With PET-OMat-S (machine-learned potential), we obtain for orthorhombic Ga3FeMg2 (Cmcm) a B0 of 90 GPa.
Calculations on hexagonal Zn6AgPd2 (P-62m) with SevenNet-0 (machine-learned potential) yield a B0 of 91 GPa.
Calculations on orthorhombic Cu3HgAg3Pt (Pmmm) with SevenNet-0 (machine-learned potential) yield a B0 of 111 GPa.
Calculations on rhombohedral Au3Na2KP2 (R-3m) with GGA-PBEsol yield a B0 of 36 GPa.
With GGA-PBEsol, we obtain for orthorhombic CaSr2Ba3 (Cmmm) a B0 of 11 GPa.
With vdW-DF, we obtain for tetragonal In2ZnSe4 (P-42m) a B0 of 32 GPa.
Calculations on rock-salt BaTe (Fm-3m) with r2SCAN meta-GGA yield a B0 of 31 GPa. When it is measured, the bulk modulus is 29.4 GPa.
Calculations on monoclinic Al2GaScN4 (Pm) with PET-OMat-S+D3(BJ) (machine-learned potential) yield a B0 of 174 GPa.